DFT results

| Formula | Space group | Theory | Calculated electronic band gap [eV] | experimental value |
|---|---|---|---|---|
| orthorhombic Mg6NbO8 | Cmme, no. 67 | HSE06 hybrid DFT | 1.47 | - |
| trigonal La6AgIn3Te14 | P3, no. 143 | HSE06 hybrid DFT | 0.88 | - |
| monoclinic CuMgPtO4 | P2/m, no. 10 | r²SCAN+rVV10 | 0.47 | - |
| Li2ZnAl2(CN2)5 | C222 | B3LYP | 5.39 | - |
| tetragonal AgSi2BP4 | I-42m, no. 121 | r2SCAN meta-GGA | 1.00 | - |
| orthorhombic gadolinium tungstate (Gd2W3O12) | Pbcn, no. 60 | HSE06 hybrid DFT | 6.19 | - |
| orthorhombic LaNiAl2 | Cmmm, no. 65 | GGA-PBEsol | 0.00 | - |
| GeTe | Cmc21 | r²SCAN+D4 | 0.68 | GeTe (amorphous): optical gap = 0.7 eV (298 K, Tauc gap) |
| tetragonal Cs2AuH2I | P4/mmm, no. 123 | r²SCAN+rVV10 | 2.58 | - |
| orthorhombic CsSnBi | Pnma, no. 62 | HSE06 hybrid DFT | 1.57 | - |
| monoclinic Ga2AlO4 | C2/m, no. 12 | r2SCAN meta-GGA | 3.50 | - |
| wurtzite BeO | P63mc | evGW0 | 11.51 | band gap = 10.6 eV (wurtzite) |
| orthorhombic Cd3Ga2As2Se2S | Pmn2_1, no. 31 | r2SCAN meta-GGA | 0.71 | - |
| tetragonal Sc5CN4 | I4/m, no. 87 | r2SCAN meta-GGA | 0.00 | - |
| pyrochlore Y2Hf2O7 | Fd-3m | HSE06 hybrid DFT | 4.80 | - |
| monoclinic ordered Mg0.75Zn0.25Sb | P2_1, no. 4 | HSE06 hybrid DFT | 1.04 | - |